{"compound": "LaLuO3", "space_group": "P3m1", "system": "ε_biax = +2.4% in the (0001) plane, all other strains zero", "method": "HSE06@PBE", "computed E_g [eV]": 5.69, "lab value": "unstrained LaLuO3 (perovskite, Pnma): optical gap = 5.6 eV"}
{"compound": "ScInO3", "space_group": "R3c", "system": "6 GPa", "method": "AM05", "computed E_g [eV]": 3.02}
{"compound": "MgHg2ZnTe4", "space_group": "Pmm2", "method": "GGA-PBEsol", "computed E_g [eV]": 0.23}
{"compound": "BiAlO3", "space_group": "I4/mcm", "system": "fixed LuAlO3 cell", "method": "r2SCAN meta-GGA", "computed E_g [eV]": 2.26}
{"compound": "HfSiC2", "space_group": "R3m", "system": "+1.12% shear deformation between [11-20] and [1-100]", "method": "DFT-LDA", "computed E_g [eV]": 1.13}
{"compound": "CdS", "space_group": "P63mc", "system": "+1.5% strain applied along the [0001] axis", "method": "r2SCAN meta-GGA", "computed E_g [eV]": 1.59, "lab value": "unstrained CdS (F-43m): band gap = 2.5 eV"}
{"compound": "GeSiO4", "space_group": "Cmmm", "system": "+1.6% biaxial strain in the (001) plane", "method": "GW (G₀W₀@PBE)", "computed E_g [eV]": 4.83}
{"compound": "ordered Sb2S1.5Se1.5", "system": "atomically thin sheet, under an in-plane biaxial strain of -1%", "method": "DFT-LDA", "computed E_g [eV]": 0.99}
{"compound": "BaTe2", "space_group": "I4/mcm", "system": "-1% equibiaxial strain in (001)", "method": "GGA-PBEsol", "computed E_g [eV]": 0.21}
{"compound": "VPt3Se8", "space_group": "P-3m1", "method": "GGA-PBE", "computed E_g [eV]": 0.00}
{"compound": "Ga2Al2PAs3", "space_group": "P-4m2", "system": "+1% equibiaxial strain in (001)", "method": "r2SCAN meta-GGA", "computed E_g [eV]": 1.55}
{"compound": "FeTe2", "space_group": "P-3m1", "method": "GGA-PBE", "remark": "not the ground state", "computed E_g [eV]": 0.00, "lab value": "FeTe2 (Pnnm): band gap = 0.35 eV (electrical transport)"}
{"compound": "Ge2As2Te5", "space_group": "P-3m1", "system": "-1.2% equibiaxial strain in (0001)", "method": "DFT-LDA", "remark": "doubtful: the gap is so narrow that the bands may be crossed or inverted", "computed E_g [eV]": 0.03}
{"compound": "hcp Hf", "space_group": "P63/mmc", "method": "WC", "computed E_g [eV]": 0.00, "lab value": "band gap = 0 eV (hcp, a metal, no gap)"}
{"compound": "Rb2HgF4", "space_group": "I4/mmm", "method": "LAK", "computed E_g [eV]": 2.38}
{"compound": "NbW3", "space_group": "Cmmm", "method": "TPSS", "computed E_g [eV]": 0.00}